Calculated properties

Compound	Symmetry	Case	measured	Method	Remark	Result
W2VSnS8	Imm2	-2.25% biaxial strain in the (010) plane, other dimensions held	-	PBEsol+DMFT	-	maximum long-time d-shell magnetic moment in the paramagnetic phase 0.952 μB; largest instantaneous d-electron local moment 1.942 μB; m*/m_band 2.095
Co-Pt-Pd-Ni compound Co2Pt2PdNi	P4mm, no. 99	-	-	MACE-MPA-0 (machine-learned potential)	without LO-TO splitting	highest Γ-point phonon frequency 220 cm-1
TaNi2Al5	I4/mmm	at 6 GPa	-	DFT-r2SCAN	-	B0 178 GPa
Zr3Pt2NiSi3	Imm2	on the lattice of Ti3Pt2NiSi3	-	DFT-HSE06	-	calculated lowest direct band-gap energy E_dir 1.506 eV
Nb-W-Mo compound Nb4W2Mo3	P-3m1, no. 164	-	-	PET-OMAD-S (machine-learned potential)	-	min. optical phonon freq. at Γ (imag. as negative) 99.17 cm-1
CdPbCl6	R-3	-	-	DFT-HSE06	-	calculated E_gap 2.20 eV
hafnium nickel silicide HfNiSi2	Cmcm, no. 63	-	-	DFT-r2SCAN	-	Debye temperature from elastic constants 428.0 K
ReVSe3Te	Pm, no. 6	(001) biaxial strain, ε = -2%	-	r2SCAN+D3(BJ)	-	longest Se–neighbour distance in the first coordination sphere 2.595 angstrom; perpendicular strain ε⊥ along the (001) normal 2.501 %
Li2SrBaS2F2	P4mm, no. 99	-	-	vdW-DF2	-	effective mass of electrons 0.52 mₑ
ZnCoBa2O2S2	P3m1, no. 156	(0001) biaxial strain, ε = +1.2%	-	LAK	-	magnetic moment 0.38 μB per atom
La-Pb compound LaPb	Pm-3m, no. 221	-	-	HSEsol+SOC	-	average DOS within approximately ±0.2 eV of the Fermi level 1.020 states/eV per atom; mean magnitude of the group velocity on the Fermi surface 4.307 10⁵ m/s
Co-Cu-Al compound CoCuAl	Imma, no. 74	-	-	DFT-PBEsol	-	volume 12.2 Å³ per atom
potassium lithium niobium sulfide KLiNb2S6	R3, no. 146	+3% biaxial strain parallel to (10-10), zero out-of-plane strain	-	DFT-r2SCAN	-	mean nearest-neighbor separation 2.458 angstrom; minimum first-shell distance around K 3.323 angstrom; longest K–neighbour distance in the first coordination sphere 3.381 angstrom
OII-HfO2	-	(001) biaxial strain, ε = +3%	unstrained HfO2 (P21/c): volume 11.53 Å³/atom (diffraction)	DFT-PBEsol	-	volume 10.0 Å³ per atom
MoWAs2Br2	P3m1, no. 156	-	-	PBEsol+DMFT	-	maximum long-time d-shell magnetic moment in the paramagnetic phase 0.033 μB; largest instantaneous d-electron local moment 1.718 μB
Sr2Pd3CuBi4	P-4m2	-1.6% uniaxial strain along [100]	-	TM	-	average DOS within approximately ±0.2 eV of the Fermi level 0.460 states/eV per atom
GaBiO	R-3m	-	-	GAM	-	average DOS within approximately ±0.2 eV of the Fermi level 0.320 states/eV per atom
BaSe2Mo2O11	Cmc2_1, no. 36	(010) biaxial strain, ε = +0.75%	-	DFT-PBEsol	-	effective mass of electrons 2.07 mₑ
Zn2Mg2SSe3	R3m, no. 160	lattice fixed to that of Cd2Zn2SSe3	-	DFT-PBEsol	-	effective mass of electrons 0.15 mₑ
C26H8F4N4S2	P21/c	at 0.5 GPa	-	rVV10	-	calculated lowest direct band-gap energy E_dir 0.263 eV
PdGeS2Te	C2/m, no. 12	-	-	revM11	-	calculated lowest direct band-gap energy E_dir 6.140 eV
C6F4I2	P21/c	-	-	r2SCAN+D3(BJ)-ATM	-	formation energy from the elements -0.60 eV per atom
iron iridium cobalt silicide Fe4IrCoSi2	P-4m2, no. 115	-	-	DFT-PBEsol	-	magnetic moment 1.18 μB per atom
Rh-Zn-Co-Bi compound Rh2ZnCoBi8	I4/mmm, no. 139	-	-	HSE03	-	calculated E_gap 0.00 eV